In experiments on YN (Fm-3m), the volume is 14.50 Å³/atom (diffraction). With revPBE0, we obtain for YN (P6_3/mmc, No. 194) a V/N of 17 Å3/atom.

Calculations on B4N2AsP (Pm, No. 6) (3 GPa) with r2SCAN yield a V/N of 9 Å3/atom.

Experiment gives TeO3 (R-3c) a volume of 11.27 Å³/atom (diffraction). With optB88-vdW, we obtain for TeO3 (Pnnm, No. 58) a V/N of 13 Å3/atom.

Experiment gives BaO2 (I4/mmm) a volume of 16.33 Å³/atom (diffraction). With SCAN, we obtain for BaO2 (C2/m) a V/N of 17 Å3/atom.

With PET-OMat-S (machine-learned potential), we obtain for TiRu2MoN4 (P3m1, No. 156) a V/N of 10 Å3/atom.

With r2SCAN, we obtain for Sc2GaN3 (Immm, No. 71) a V/N of 11 Å3/atom.

With vdW-DF2, we obtain for SnGe3 (R3m, No. 160) ((0001)-plane biaxial strain: +1.5%) a V/N of 31 Å3/atom.

With r2SCAN, we obtain for ScInAl2N4 (P-4m2) (at 5 GPa) a V/N of 12 Å3/atom.

With optB88-vdW, we obtain for AlInN2 (P-4m2, No. 115) a V/N of 13 Å3/atom.

Calculations on Al8P3As4Sb (Pm) with HSE06 yield a V/N of 23 Å3/atom.

Calculations on CaHgAsCl (R-3m, No. 166) with LDA+U yield a V/N of 23 Å3/atom.

As measured, Nb2O5 (C2/m) has a volume of 14.64 Å³/atom (diffraction). Calculations on Nb2O5 (C2/m, No. 12) with PBEsol (remark: doubtful: a label or description may not fit the structure that was computed) yield a V/N of 18 Å3/atom.